First-principles data

Formula; Space group; Case; experiment; Functional; Remark; Result
FeNbSe₄; Cm; -1% equibiaxial strain in (100); -; DFT-LDA; -; density of states at the Fermi level 0.376 states/eV per atom
Pt₃Ge; Pm-3m; constrained to the Pt₃Sn lattice; -; SCAN; -; "density of states within about 0.2 eV of the Fermi level 0.404 states/eV per atom; mean Fermi velocity 3.242 10⁵ m/s"
Ni₄AuAgSn₄; Pm; -; -; optB88-vdW; -; computed band gap 0.00 eV
IrRh2Co9; P-62m; +0.75% biaxial strain in the (0001) plane; -; DFT (PBEsol); -; "spin polarisation near the Fermi level -29.53 %; largest spin moment on one atom 1.781 μB"
MgCo₇O₈; P3m1; ε_[0001] = -0.75%, uniaxial; -; PBEsol+U; not the ground state; net magnetic moment 1.31 μB per atom
BaCaHfSnO₆; F-43m; -; -; DFT (PBEsol); -; formation energy -2.85 eV per atom
In₂GaAlAs₄; Pmm2; -; -; DFT (PBEsol); -; volume 25.4 Å³ per atom
GeInSbSe₄; I-4m2; -; -; DFT (PBEsol); -; volume 24.7 Å³ per atom
Sr₄PtO₆; R-3c; ε_[1-100] = +1%, uniaxial; unstrained Sr4PtO6 (R-3c): volume 14.81 Å³/atom (diffraction); DFT (PBEsol); -; volume 14.7 Å³ per atom
VPt₂Te₆; C2/m; -; -; PBE+D3(BJ); -; formation energy -0.31 eV per atom
Na₆SbBi; P-6m2; ε_[0001] = +1%, uniaxial; -; PET-MAD-S 1.6 (machine-learned potential); without LO-TO splitting; highest zone-center phonon frequency 194 cm⁻¹
Fe; I4/mmm; -; Fe (Im-3m): volume 11.64 Å³/atom (10 K, diffraction); SevenNet-0 (machine-learned potential); doubtful; volume 10.7 Å³ per atom
Sc₂AlGaO₆; Cm; -; -; HSEsol; -; computed band gap 5.65 eV
AgCuBr₂; R3m; ε_[0001] = +2.25%, uniaxial; -; revPBE; -; computed band gap 0.69 eV
zinc-blende GaAs; F-43m; (110)-plane biaxial strain: +1.5%, cell clamped out of plane; -; PBEsol+D3(BJ); -; "energy relative to the unstrained cell 4.949 meV/atom; mean in-plane stress, positive in tension 2.529 GPa"
ordered Si₀.₅Sn₀.₅; Cm; -1% equibiaxial strain in (010); -; DFT (PBEsol); -; "density of states within about 0.2 eV of the Fermi level 0.065 states/eV per atom; energy relative to the unstrained cell 2.326 meV/atom; mean in-plane stress, positive in tension -1.272 GPa"